[r2SCAN+rVV10] monoclinic ReSbO6 (P21/m, No. 11): shear modulus G = 97 GPa, modulus of elasticity in tension = 209 GPa
[rev-vdW-DF2] monoclinic Si23CSe48 (C2, No. 5): atomic volume = 27.5 Å3/atom
[DFT (r2SCAN)] hexagonal Nb4AlC3 (P63/mmc, No. 194), V_{C} (q = 0), C-rich: defect formation energy = 0.54 eV
[DFT (r2SCAN)] rhombohedral Nb6Ni6Zn(01-12) surface (R-3m, No. 166): E_surf = 2.55 J m⁻²
[DFT (r2SCAN)] monoclinic Sc2Zr (C2/m, No. 12) (remark: the magnetic order is undecided): largest site-resolved magnetic moment = 0.23 Bohr magnetons, magnetisation μ_0M = 0.10 T, magnitude of the spin polarization at the Fermi level = 29 %, energetic preference for ferromagnetism over the lowest-lying alternative ordering = 2 meV per magnetic atom
[DFT (r2SCAN)] monoclinic holmium niobate (C2/c, No. 15): atomic volume = 12.1 Å3/atom
[RPA, on RPBE's structures] tetragonal HfRhCu2(112) surface (I4/mmm, No. 139): adsorption energy of OH in the random phase approximation = -1.25 eV, O adsorption energy (RPA) = -0.97 eV, RPA adsorption energy of O relative to that of OH = 0.28 eV
[r2SCAN+rVV10] NaNbO2 (P63/mmc), (0001) surface: ionization potential (IP) = 2.82 eV
[DFT (r2SCAN)] orthorhombic Sc3ZrN4 (Cmmm, No. 65): incompressibility = 226 GPa
[DFT (r2SCAN)] hexagonal Y3Pd5 (P-62m, No. 189): atomic volume = 20.1 Å3/atom
[an estimate of Eu²⁺'s light (r2SCAN+U ΔSCF and a learned potential's force constants, scaled to measurement)] rhombohedral strontium orthoborate (R-3c, No. 167): estimated Eu²⁺ 5d–4f emission energy = 2.16 eV
[r2SCAN+rVV10] Na2Sn3I8 (C2/m) (remark: with most of the surface rearranged): crystal elongation from the Wulff construction = 1.044, flatness of the equilibrium crystal shape = 1.44, Wulff area ratio A_{hkl}/A_total for the dominant form = 21 %, surface energy weighted by Wulff facet area fractions = 0.17 J m⁻², formation energy at a particle size of 5 nm = -0.730 eV/atom, sphericity Ψ of the equilibrium particle shape = 0.92
[DFT (r2SCAN)] orthorhombic ordered CuTe0.25S0.75 (Pmn21, No. 31): formation enthalpy = -0.21 eV/atom
[r2SCAN+U] triclinic SrMn23F48 (P1, No. 1): shear modulus G = 24 GPa, modulus of elasticity in tension = 65 GPa
[DFT (PBEsol)] orthorhombic SrAuIn (Pnma, No. 62): atomic volume = 25.5 Å3/atom
[r2SCAN+rVV10] monoclinic ordered MgSnSb0.5P1.5 (C2, No. 5): atomic volume = 26.9 Å3/atom
[DFT (r2SCAN)] SrCrO4 (I41/a): atomic volume = 13.8 Å3/atom; vs experiment: SrCrO4 (P21/c): volume = 14.26 Å³/atom (diffraction)
[hybrid DFT (HSE06)] CsPO3 (P21/c): calculated band gap = 7.30 eV
[DFT (r2SCAN)] orthorhombic BaCe2O4(001) surface (Pnma, No. 62): electron work function = 2.72 eV
[DFT (r2SCAN)] corundum-type Ti2O3 (R-3c): mass density = 4.63 g/cm3, signed distance to the hull of all other phases (positive above) = -21 meV/atom, cohesion energy = 6.74 eV/atom; vs experiment: density = 4486 kg/m³, or 4.486 g/cm³ (corundum, calculated density), cohesive energy = 6.641 eV per atom (heats of formation)
[DFT (r2SCAN)] tetragonal ordered Mn3Ge0.5Si0.5(112) surface (P4/mmm, No. 123): electron work function = 4.48 eV
[DFT (r2SCAN)] hexagonal ZrFe6Sn6(0001) surface (P6/mmm, No. 191): E_surf = 0.99 J m⁻²
[DFT (r2SCAN)] orthorhombic Ba3Al2Si2 (Immm, No. 71): mass density = 3.92 g/cm3, signed distance to the hull of all other phases (positive above) = -20 meV/atom, cohesion energy = 3.69 eV/atom, DOS at E_F = 0.40 per eV per atom
[DFT (r2SCAN)] Cu2HgSiTeS3 (Cm), (001) surface (remark: perhaps lowered by a distortion): E_surf = 0.58 J m⁻²